Within r2SCAN meta-GGA, tetragonal Mg3Cu2O4Cl2 (I4/mmm) (at 3 gigapascals) is found to have a volume per atom of 12.1 Å^3/atom.

Within DFT (PBEsol), rock-salt germanium monoselenide (Fm-3m) is found to have a volume per atom of 21.5 Å^3/atom. As measured, GeSe (Pnma) has a volume of 22.57 Å³/atom (diffraction).

2H-tungsten disulphide was studied in rVV10, where its volume per atom equals 18.6 Å^3/atom. Experiment gives WS2 (P63/mmc) a volume of 17.68 Å³/atom (diffraction).

trigonal SrHfCl2 (P-3m1) was studied in DFT (PBEsol), where its volume per atom equals 20.5 Å^3/atom.

Within revPBE, low cristobalite (silicon dioxide) is found to have a volume per atom of 15.8 Å^3/atom. In the lab, it shows a volume of 14.11 Å³/atom (10 K, diffraction).

Within rev-vdW-DF2, InBN2 (P-6m2) is found to have a volume per atom of 15.2 Å^3/atom.

wurtzite gallium(III) phosphide (P6_3mc) was studied in DFT (PBE), where its volume per atom equals 21.0 Å^3/atom. As measured, GaP (F-43m) has a volume of 20.24 Å³/atom (diffraction).

Within PET-OMat-S (machine-learned potential), tetragonal MgGa2GeN4 (I-4) ((001) biaxial strain, ε = +0.75%) is found to have a volume per atom of 12.0 Å^3/atom.

rhombohedral Zn7S2Se5 (R3m) (+2.25% strain applied along the [0001] axis) was studied in SevenNet-l3i5 (machine-learned potential), where its volume per atom equals 22.9 Å^3/atom.

Within DFT (PBE), HfZrTi2Si8 (Cm) (-0.5% biaxial strain in the (001) plane) is found to have a volume per atom of 15.4 Å^3/atom.

Within SevenNet-0 (machine-learned potential), Tl3BiF6 (Fm-3m) is found to have a volume per atom of 23.7 Å^3/atom.

NaCl-type mercuric sulfide (at 8 gigapascals) was studied in DFT (PBEsol), where its volume per atom equals 18.9 Å^3/atom. Measurements on HgS (F-43m) at ambient pressure find a volume of 25.05 Å³/atom (diffraction).